Computed values

We ran r²SCANh on wolframite-type ZnWO4 and found that its V/N is 10.9 Å³ per atom. When it is measured, the volume is 11.03 Å³/atom (diffraction).
When monoclinic MoO(SO4) (P2_1/m) (temperature: 300) is calculated with HSE06 hybrid DFT (remark: without scattering by spins), the maximum directional lattice thermal conductivity κ_lat at T = 300 K (BTE with HSE06 force constants) is 4.03 W/mK, the isotropic average of κl at 300 K in the absence of isotopic disorder (HSE06 Boltzmann transport calculation) is 2.87 W/mK, the BTE-calculated a-axis lattice thermal conductivity κL at T = 300 K at the HSE06 level is 4.02 W/mK, the κph,b (300 K, HSE06 BTE) is 2.86 W/mK and the c-axis κl at T = 300 K obtained by solving the BTE at the HSE06 level is 1.65 W/mK.
We ran an optimally tuned hybrid with spin-orbit coupling on monoclinic Mg2In4Ge2AsP7 (Cm) and found that its calculated band gap is 1.94 eV.
We ran HSE06 hybrid DFT on (OF2)(PF5) (P21) and found that its calculated band gap is 5.92 eV.
We ran HSE06 hybrid DFT on Ca3N2 (Pbca) and found that its calculated smallest direct band-gap energy Eg,dir is 2.01 eV. Experimentally, Ca3N2 (α, anti-bixbyite, Ia-3) has a band gap of 1.55 eV.
We ran r²SCAN+rVV10 on trigonal Ca2PrAs2Br (P-3m1) and found that its bulk modulus B is 45 GPa.
When trigonal MgHf2RhPt2Sb3 (P3m1) (gap: own, wavelength: 365, period: 100, width: 30, height: 150) is calculated with r²SCAN, with independent particles, the index of refraction of the film at 365 nm is 3.64 and the extinction coefficient k of the film at 365 nm is 2.41.
When PdIBr (I-4) is calculated with an optimally tuned hybrid with spin-orbit coupling, the calculated band gap is 1.89 eV.
When LaRh3O6 (Pnma) is calculated with r2SCAN meta-GGA, the formation energy from the elements is -1.63 eV per atom.
We ran PBEsol, with HSE06's band energies on rhombohedral BiMg2GaO6 (R3) (carriers: electrons) and found that its relative contribution of acoustic phonons to the resistivity for conduction electrons, to the nearest 5 per cent is 0.00 % and its HSE06 electron DOS effective mass is 0.40 m_e.
When the (110) surface of CsCl-type LiAg (Pm-3m) is calculated with r2SCAN meta-GGA, the E_vac − EF is 3.41 eV.
When monoclinic PbSbSeSF (C2/m) is calculated with r²SCAN+rVV10, the crystallographic density Dx is 6.37 g/cm^3, the energy relative to competing phases is 26 meV/atom and the atomization energy per atom is 3.55 eV per atom.
We ran r²SCAN+rVV10 on the (201) surface of KVCl6 (C2/c) (remark: perhaps lowered by a distortion) and found that its surface formation energy is 0.26 J m-2.
We ran Meep, on r²SCAN on tetragonal Fe2SiS4 (P-42m) (gap: own, wavelength: 249, period: 100, width: 30, height: 150) and found that its wire grid polarizer contrast ratio at 249 nm is 16.9 dB and its wire grid polarizer transmission (249 nm) is 57 %.
When trigonal KZr2SbSe6 (P-31m) is calculated with r2SCAN meta-GGA, the magnetic moment per atom is 0.00 Bohr magnetons per atom.
We ran r2SCAN meta-GGA on rhombohedral KVS2 (R-3m) and found that its bulk modulus B is 56 GPa.
When tetragonal HfTa2TeO10 (I-4m2) is calculated with HSE06 hybrid DFT, the formation energy from the elements is -2.44 eV per atom.
When TaAs (P-6m2) is calculated with r²SCAN's bands fitted to HSE06's (with spin-orbit coupling), the HSE06+SOC band gap of the bands used (negative for band overlap) is -0.27 eV.
When monoclinic K5AlO4 (P2_1/c) is calculated with r2SCAN meta-GGA, the magnetic moment per atom is 0.00 Bohr magnetons per atom.
We ran r2SCAN meta-GGA on a (310) slab of orthorhombic Li3AuZnGaAs3 (C222_1) (alternative termination) and found that its surface formation energy is 0.50 J m-2.
We ran r2SCAN meta-GGA on rhombohedral BaSiF6 (R-3m) and found that its formation energy from the elements is -3.84 eV per atom. Experimentally, BaSiF6 (R-3m) has a formation enthalpy of -2952 kJ/mol (standard-value table reproduced from Lange's Handbook).
When orthorhombic Ba3Ta2O5N2 (Cmc2_1) is calculated with r²SCANh, the electronic contribution to the dielectric constant is 5.17, the lowest optical phonon frequency ω_opt(Γ) is 67 cm⁻¹ and the highest zone-centre phonon wavenumber with the longitudinal-optical (LO) correction is 980 cm⁻¹.
When Li2Ba6AgRe3N12 (P21/m) is calculated with r2SCAN meta-GGA, the formation energy from the elements is -0.90 eV per atom.
When the (101) surface of BeGaBO4 (I212121) is calculated with r2SCAN meta-GGA (remark: may be polar), the surface formation energy is 2.34 J m-2.